DFT results

1. MgCoCrO4 (P4122): r²SCAN heat of formation -2.17 eV atom⁻¹
2. GeW₁₈S₃₅ (P3m1): HSE06 calculated VBM–CBM gap 0.43 eV
3. Ba₇BiCu₄Ir₄O₂₄ (P1): r²SCAN+U bulk elastic modulus 115 GPa
4. Mg₂Be₃Te₅ (P2₁): HSE06 calculated smallest direct gap 3.43 eV
5. Zr₃PbC₂ (P6₃/mmc): r²SCAN heat of formation -0.90 eV atom⁻¹
6. WMoTe4 (P-6m2): r²SCAN+rVV10 heat of formation -0.20 eV atom⁻¹
7. Ca₄TiN₄ (P4̄3n), without spin polarization: r²SCAN calculated smallest direct gap 2.96 eV
8. Li2Ni2Al3 (I4/mmm): r²SCAN shear modulus 46 GPa, Young's modulus E 107 GPa
9. Si₂As₂H₇ (P1̄): DD-RSH-CAM with spin-orbit coupling calculated VBM–CBM gap 4.54 eV
10. Ba2FeS4 (P-1): r²SCAN+rVV10 shear modulus 19 GPa, Young's modulus E 50 GPa
11. TiO(SO₄)·H₂O (P1̄): r²SCAN volume 12.1 Å^3/atom
12. BaO2 (P42/mnm): r²SCAN volume 18.0 Å^3/atom; vs experimental value: BaO2 (I4/mmm): volume = 16.33 Å³/atom (diffraction)
13. Sc4ZrNb3Al6 (P6mm), (20-23) surface: r²SCAN surface energy σ 1.93 J/m^2
14. Sc4TaC4 (C2/m): r²SCAN volume 13.8 Å^3/atom
15. LiCuGaAlS₄ (P222₁): r²SCAN+rVV10 volume 18.8 Å^3/atom
16. Gd₃Al₄SiO₁₁N (F222): r²SCAN calculated VBM–CBM gap 2.87 eV
17. Tl2OsO5 (P21/c): r²SCAN calculated VBM–CBM gap 1.07 eV
18. Be₂SiC₂ (P4₂/nmc), point defect Hᵢ: the study of a defect (r²SCAN+rVV10, against HSE06's band edges) defect formation energy (DFE) with EF at the center of the band gap, under defect-favoring growth conditions 1.58 eV
19. Rb₂Hf₅TaN₉ (Cm), (010) facet: r²SCAN surface energy σ 1.79 J/m^2
20. Cs₂Ba₄Sc₂₀Hf₂Ge₆N₁₇ (I4/mmm): r²SCAN energy above the lowest-energy combination of other phases 100 meV/atom, density of states at the Fermi level 0.13 per eV per atom
21. BiHf₇Si₇BO₃₂ (Pmm2): HSE06 calculated band gap with SOC 2.48 eV
22. CsAuSn15Te15 (P1): r²SCAN calculated density 6.26 g/cm³, energy above the lowest-energy combination of other phases 44 meV/atom, energy of cohesion 2.99 eV atom⁻¹
23. SiSe₂ (I4̄2d), point defect As_Se: the study of a defect (r²SCAN, along one configuration coordinate) acceptor emission bandwidth at RT 0.38 eV, HR factor of the defect 8.8
24. Cs₁₂Ag₅BiCuV₅Te₂₄ (F222): r²SCAN+rVV10 heat of formation -0.71 eV atom⁻¹